Ca₄MgO₅ [R3̄m]
functional: HSE06
computed minimum direct band gap: 5.98 eV

Na2PdSnSe4 [I4/mcm]
functional: r²SCAN
modulus of rigidity (G): 8 GPa
elastic modulus: 23 GPa

Li₂TiSnO₂(AsO₄)₂ [P2₁/m]
functional: r²SCAN+rVV10
electron effective mass for density of states calculations: 17.17 m₀
hole density-of-states effective mass: 7.39 m₀
minimum energy separation to the next conduction band for states near the CBM: 0.00 eV
lightest principal electron mass: 3.39 m₀
energy separation between the CBM and the opposite-spin conduction band edge: 0.00 eV
interband spacing to the next-higher band at the electron band edge: 0.24 eV

B₃S₄I [P3₁21]
functional: HSE06
computed bandgap energy: 3.73 eV

Ti2VP3O14 [R-3]
functional: r²SCAN+U
atomic volume: 13.8 Å³ per atom

Li₃Ag₂AuGa₄Al₂O₁₂ [Cmcm]
functional: r²SCAN
compression modulus: 154 GPa

Fe₂AlB₂ [Pbam]
functional: r²SCAN
atomic volume: 8.9 Å³ per atom
measured: Fe2AlB2 (Cmmm): volume = 9.28 Å³/atom (diffraction)

OsSbAs(100) surface [Pmn2₁]
functional: r²SCAN+rVV10
specific surface energy: 1.80 J m⁻²

PbCd₂Br₆(0001) surface [R3̄m]
functional: r²SCAN+rVV10
specific surface energy: 0.10 J m⁻²

Ca₃MgAl₈ [P4̄m2]
functional: r²SCAN
modulus of rigidity (G): 39 GPa
elastic modulus: 96 GPa

BaNiAl₄Si₂(0001) surface [R3̄m], no spin
functional: r²SCAN
specific surface energy: 0.92 J m⁻²

LaTeI [Pnma], Sb substituting for Te
functional: the study of a defect (r²SCAN+rVV10, against HSE06's band edges, with one trapped carrier's self-interaction removed)
E_form (mid-gap Fermi level, growth conditions favoring the defect): 1.25 eV